DFT (LDA) predicts that Al4NPBi2 [Pm, no. 6] (remark: doubtful: it includes the strain energy of another functional's geometry) has a formation energy per atom of -0.27 eV per atom.

DFT (r2SCAN) predicts that Ti2GeO [R3m, no. 160] has a volume per atom of 12.7 Å³/atom.

HSEsol gives rutile VO2 [P42/mnm] a volume per atom of 9.5 Å³/atom. In experiments on VO2 (P42/mnm), the volume is 9.77 Å³/atom (diffraction).

BLYP+D3(BJ)-ATM predicts that BeZn3Te4 [P-43m] (-3% biaxial strain in the (001) plane) (remark: without LO-TO splitting) has a maximum zone-center phonon frequency (no LO-TO splitting) of 454 cm⁻¹.